First-principles data

tetragonal DyVO4 (I4_1/a) by hybrid DFT (HSE06) (remark: 4f levels left out) => computed least direct gap 4.36 eV [experiment: DyVO4 (I41/amd): band gap = 3.65 eV (powder, diffuse reflectance)]
monoclinic CdSb2 (P2_1/c) by hybrid DFT (HSE06) => computed least direct gap 0.69 eV
monoclinic Pd3SnO8 (P2/m) by DFT (r2SCAN) => computed least direct gap 1.03 eV
triclinic Na3BiSb2Se6 (P-1) by DFT (r2SCAN) => computed least direct gap 1.39 eV
GaAlSb2 (P-4m2) by hybrid DFT (HSE06) => computed least direct gap 1.26 eV, computed band gap with spin-orbit coupling 0.87 eV
tetragonal Sn4O7 (P4_2/m) by r²SCANh => computed least direct gap 1.81 eV, density 6.70 g/cm³
FeF4 (I41/a) by hybrid DFT (HSE06) => computed least direct gap 3.57 eV, density 3.15 g/cm³, energy above competing phases 85 meV/atom
tetragonal ZnInGaGeN4 (I-4) by hybrid DFT (HSE06) => computed least direct gap 1.93 eV, computed band gap with spin-orbit coupling 1.93 eV, density 6.40 g/cm³, energy above competing phases 79 meV/atom